Calculated properties

Q: What does HSE give for Fe₅Hf [F-43m] (+1% (001) biaxial strain)?
A: The N(E) within ~0.2 eV of EF is 0.192 states/eV per atom, the spin polarisation near the Fermi level is 44.21 % and the largest atomic spin magnetic moment is 3.144 Bohr magnetons.

Task: estimate the GGA-PBEsol result for NiTi₃ [Pm-3n].
Answer: N(E) within ~0.2 eV of EF 1.338 states/eV per atom

Task: estimate the mBEEF result for AuFe₂WN [P4/mmm] (cell parameters taken from CrFe₂AuN).
Answer: N(E) within ~0.2 eV of EF 0.605 states/eV per atom, spin polarisation near the Fermi level -53.05 % and largest atomic spin magnetic moment 2.633 Bohr magnetons

Task: estimate the GGA-PBEsol result for CoNi₃ [P6₃/mmc] (-2.4% (0001) biaxial strain).
Answer: N(E) within ~0.2 eV of EF 1.427 states/eV per atom, spin polarisation near the Fermi level -79.16 %, largest atomic spin magnetic moment 1.703 Bohr magnetons, strain energy 19.02 meV atom⁻¹ and half-trace of the in-plane stress tensor (compression negative) -13.08 GPa
Measurements on unstrained CoNi3 (alloy, Fm-3m) find an ordered moment of 1.9 μB (for Co, neutron diffuse scattering).

Task: estimate the v2-sregTM result for La2NiCu [Amm2] (+4.5% shear strain between [100] and [001]).
Answer: N(E) within ~0.2 eV of EF 0.975 states/eV per atom and mean magnitude of the group velocity on the Fermi surface 2.955 10⁵ m/s

Q: What does LDA+SOC give for FeSe (iron(II) selenide) [P6₃/mmc]?
A: The N(E) within ~0.2 eV of EF is 1.118 states/eV per atom, the largest atomic spin magnetic moment is 1.494 Bohr magnetons and the largest orbital moment magnitude on any atom is 0.072 Bohr magnetons.

Task: estimate the GGA-PBEsol result for NiRu₃WSi₅ [P4mm].
Answer: N(E) within ~0.2 eV of EF 0.453 states/eV per atom

Q: What does v2-sregTM give for Fe₂La₂O₃S₂ [I4/mmm]?
A: The N(E) within ~0.2 eV of EF is 0.383 states/eV per atom, the spin polarisation near the Fermi level is -13.53 % and the largest atomic spin magnetic moment is 3.368 Bohr magnetons.
Measurements on it find an ordered moment of 3.3 μB (anti-Sr2MnO2Mn2Sb2 type, tetragonal, for Fe, 1.8 K, neutron powder diffraction).

Q: What does OFR2 give for AlCr [Pm-3m] (remark: not the ground state)?
A: The N(E) within ~0.2 eV of EF is 0.390 states/eV per atom, the mean magnitude of the group velocity on the Fermi surface is 4.373 10⁵ m/s, the spin polarisation near the Fermi level is -39.67 % and the largest atomic spin magnetic moment is 2.632 Bohr magnetons.

Q: What does vdW-DF-cx give for MnP-type WP [Pnma] (+1.8% shear strain between [001] and [100])?
A: The N(E) within ~0.2 eV of EF is 0.399 states/eV per atom.

Q: What does GGA-PBEsol give for Rh₂CrTe₄ [C2/m]?
A: The N(E) within ~0.2 eV of EF is 0.664 states/eV per atom, the spin polarisation near the Fermi level is 0.69 % and the largest atomic spin magnetic moment is 2.824 Bohr magnetons.

Q: What does LAK give for Ir₃W [Pm-3m]?
A: The N(E) within ~0.2 eV of EF is 0.658 states/eV per atom and the mean magnitude of the group velocity on the Fermi surface is 4.696 10⁵ m/s.

Q: What does r²SCAN+rVV10 give for WV₃C₄ [P4/mmm]?
A: The N(E) within ~0.2 eV of EF is 0.523 states/eV per atom.

Q: What does GGA-PBEsol give for Co₂Si (dicobalt silicide) [P6₃/mmc]?
A: The N(E) within ~0.2 eV of EF is 0.893 states/eV per atom.

Q: What does HSEsol give for Ti2MnPt2CuMg2 [P-4m2]?
A: The N(E) within ~0.2 eV of EF is 0.299 states/eV per atom.

Task: estimate the optB88-vdW result for Rh₄SrP₃ [P4/mmm] (under +1.2% shear between [110] and [001]).
Answer: N(E) within ~0.2 eV of EF 0.355 states/eV per atom